| crystal | space group | system | theory | remark | result | expt. |
|---|---|---|---|---|---|---|
| magnesium copper hafnium telluride (MgCu2HfTe4) | I-42m | - | r2SCANh | - | calculated minimum vertical band gap 1.762 eV | - |
| Ba2Lu2O5 | P4/mmm | at 20 GPa | hybrid DFT (HSE06) | - | bulk modulus 175 GPa | - |
| C10H8N2S | P-1 | - | r2SCAN+D3(BJ) | - | lattice parameter along the a axis 5.575 Å; unit-cell edge length c 10.29 Å; mass density 1.482 g/cc; average nearest-neighbor distance 1.169 Å; shortest bond length from H to its first coordination sphere 1.079 Å; longest H–neighbour distance in the first coordination sphere 1.087 Å | a = 5.628, b = 8.359, c = 10.3 Å (120 K, X-ray diffraction, on the paper's own axes) |
| CoRuF6 | P312 | - | MACE-MPA-0 (machine-learned potential) | - | mean atomic volume 12.8 A^3/atom | - |
| tantalum titanium oxide (Ta3TiO8) | I-42m | - | DFT (r2SCAN) | - | magnetization M 0.25 μ_B/atom | - |
| Fe7Co5PdNi intermetallic | P4mm | - | EAM (force field) | doubtful: it relaxed to a cell whose proportions differ from the given one's by over 8%; without LO-TO splitting | highest phonon wavenumber at q = 0 (without LO–TO splitting) 284 cm⁻¹ | - |
| hafnium tin selenide (HfSn4Se10) | P-3m1 | biaxial ε_∥ = -0.5%, (0001) plane | rev-vdW-DF2 | - | mean atomic volume 25.9 A^3/atom | - |
| Cu3Au-type Pt3In | - | uniaxial [110] strain of +0.8% | PET-OMAD-S (machine-learned potential) | - | mean atomic volume 15.9 A^3/atom | unstrained Pt3In (Pm-3m): volume 15.86 Å³/atom (diffraction) |